Computed values

hexagonal MoN$_3$W$_2$(11$\bar{2}$0) slab (space group P$\bar{6}$m2, #187), film 7.1 angstroms in thickness / DFT (PBEsol) / electronic density of states near the Fermi level (within about 0.2 eV) 0.588 states/eV per atom
TiSe$_2$ (titanium diselenide), (001) slab, slab thickness of about 8 Å / MGGAC / electron affinity 5.72 eV
Sr3Al2Sn2 (space group Immm), (100) surface, 4.5 Å film / DFT (PBEsol) / electron work function 2.95 eV
orthorhombic Mo$_5$N$_4$Ti$_2$V (space group Pmm2, #25), neutral Va$_{\mathrm{Ti}}$ (site 2 of 2), 24-atom supercell, referenced to the pure elements / DFT-LDA (remark: doubtful: it includes the strain energy of another functional's geometry) / formation energy E$_f$ 3.96 eV
orthorhombic ScSeTe (space group Cmcm, #63), P$_{\mathrm{Te}}$, with 8.33% phosphorus / HISS / electronic density of states near the Fermi level (within about 0.4 eV) 0.089 states/eV per atom
Hf3NbV8 (space group Cm), neutral H interstitial, 36-atom cell / r2SCAN meta-GGA / displacement d$_{max}$ of the most displaced host atom 0.283 Å
(110) Li2BrI surface (space group I-42d), 10.7 Å thick film / DFT-LDA (remark: doubtful: it includes the strain energy of another functional's geometry) / surface energy 0.22 J m⁻²
monoclinic MgPbSe$_5$Sn$_3$ (space group Cm, #8) / optB88-vdW (remark: doubtful: it includes the strain energy of another functional's geometry) / enthalpy of mixing ΔH$_{mix}$ from the C2/m end members MgPb$_4$Se$_5$ and MgSn$_4$Se$_5$ 1.855 meV atom⁻¹
monoclinic Ge$_4$S$_3$Se$_4$Sn$_3$ (space group Cm, #8), Li$_{\mathrm{Ge}}$ (site 2 of 4), substitution level 1/12 / SOGGA (remark: doubtful: it includes the strain energy of another functional's geometry) / substitution energy -1.53 eV
NdTlSe2 (space group R-3m), (11-20) surface, 4.2 Å film / DFT (PBEsol) (remark: not the ground state) / magnetic moment 0.75 μB/atom
Ca4AuGa3 (space group Pmm2), neutral Ca vacancy (next to 2 Au and 5 Ga), 32-atom cell, from the pure elements / HSE06 hybrid DFT (remark: doubtful: it includes the strain energy of another functional's geometry) / formation energy E$_f$ 2.21 eV
Pt$_4$S$_3$Se$_5$, 2D sheet / HSE12s / calculated maximum bandgap in the neighbourhood of the Fermi energy 2.091 eV / calculated E$_{LUMO}$ − E$_{HOMO}$ 2.091 eV
monoclinic Pt$_2$S$_2$Se$_4$Zr (space group Cm, #8), 2D sheet, 2L / DFT-LDA (remark: doubtful) / E$_{vac}$ − E$_{VBM}$ 5.80 eV
tetragonal BaF$_5$IPb$_2$(100) slab (space group P4/nmm, #129), film 6.0 angstroms in thickness / HSE06 hybrid DFT / E$_{vac}$ − E$_{VBM}$ 7.25 eV
orthorhombic Ca$_2$S$_4$Sn (space group Pbam, #55) / r2SCAN meta-GGA / calculated band gap E$_g$ 1.15 eV [experiment: Ca2S4Sn (orthorhombic): band gap = 2.32 eV]
hexagonal Ca$_5$Ir$_3$O$_{12}$ (space group P$\bar{6}$2m, #189), Fe$_{\mathrm{Ir}}$, substitution level 1/6 / DFT (PBEsol) (remark: doubtful: the cells may be in different spin or electronic states, so their differences needn't come from the stated change) / electronic density of states near the Fermi level (within about 0.4 eV) 0.404 states/eV per atom
zinc silicate-II, Re$_{\mathrm{Si}}$, substitution level 1/4 / r2SCAN meta-GGA (remark: doubtful) / max. atomic spin moment m$_s$ 0.524 μB
hexagonal Al$_6$IrSi$_2$(10$\bar{1}$0) slab (space group P$\bar{6}$2m, #189), film 11.5 angstroms in thickness / r2SCAN meta-GGA / surface energy 0.86 J m⁻²
tetragonal Ti$_4$Zr(100) slab (space group I4/m, #87), film 13.1 angstroms in thickness / r2SCAN meta-GGA / electron work function 3.58 eV
orthorhombic HgSe$_2$Zn (space group Pmn2$_1$, #31), neutral v$_{\mathrm{Se}}$ (next to 3 Hg and 1 Zn), 32-atom supercell, referenced to the pure elements / PET-MAD-S 1.6+D3(BJ) (machine-learned potential) / formation energy E$_f$ 1.64 eV
monoclinic AgBiW$_2$O$_8$ (silver bismuth tungstate) (space group C2/m, #12), neutral v$_{\mathrm{W}}$ (4-fold site), 24-site supercell / HSE06 hybrid DFT (remark: doubtful) / calculated maximum bandgap in the neighbourhood of the Fermi energy 1.310 eV
K2CdSiTe4 (space group I-42m) / DFT-LDA / electron effective mass 0.35 m_e
tetragonal AlRu$_3$Ta$_4$(110) slab (space group P4/mmm, #123), film 6.3 angstroms in thickness / DFT (PBEsol) / electronic density of states near the Fermi level (within about 0.2 eV) 0.637 states/eV per atom
Zr4GeC2S (space group P-6m2, hexagonal), (11-20) surface plane, 8.4 Å thick film / HSE06 hybrid DFT / electronic density of states near the Fermi level (within about 0.2 eV) 0.387 states/eV per atom
monoclinic Ag$_2$Cu$_4$In$_3$PdSn$_2$ (space group Pm, #6) / HSE06 hybrid DFT / calculated band gap E$_g$ 0.00 eV
tetragonal CaP$_2$Pd$_4$ (space group P4$_2$/mnm, #136) / MACE-MPA-0 (machine-learned potential) / frequency of the lowest Γ-point optical mode (negative values denote imaginary frequencies) 53.47 cm^-1
Sc3Zn4Si2 (space group P31m), Ga substituting for Si, 1 in 6 / DFT (PBEsol) / substitution energy 0.19 eV
orthorhombic Cd$_2$F$_5$K (space group Immm, #71), S$_{\mathrm{F}}$ (3-fold site), substitution level 1/20 / r2SCAN+D4 (remark: doubtful: it includes the strain energy of another functional's geometry) / substitution energy 5.03 eV
hexagonal Ni$_3$Sn(10$\bar{1}$0) slab (space group P6$_3$/mmc, #194), film 13.6 angstroms in thickness / HSE03 / calculated band gap E$_g$ 0.00 eV [experiment: bulk Ni3Sn (P63/mmc): band gap = 0 eV (metallic, no gap)]
trigonal Al$_2$Cs$_2$O$_7$Sb$_2$(10$\bar{1}$0) slab (space group P$\bar{3}$m1, #164), film 9.9 angstroms in thickness / HISS / calculated band gap E$_g$ 2.61 eV
tetragonal PtS (platinum(II) sulfide) (space group P4$_2$/mmc, #131), neutral v$_{\mathrm{Pt}}$, 32-atom supercell at +1.5% (001) epitaxial strain / optB88-vdW / calculated maximum bandgap in the neighbourhood of the Fermi energy 0.512 eV / calculated E$_{LUMO}$ − E$_{HOMO}$ 0.000 eV [experiment: undoped PtS (P42/mmc): band gap = 0.64 eV (thermal gap)]
GeTiTe3, neutral Te-on-Ti antisite in a sheet, 30-atom cell / r2SCAN meta-GGA / electronic density of states near the Fermi level (within about 0.4 eV) 0.299 states/eV per atom / spin polarisation in the vicinity of the Fermi level 83.93 % / net spin magnetic moment per cell 6 μB / max. atomic spin moment m$_s$ 1.152 μB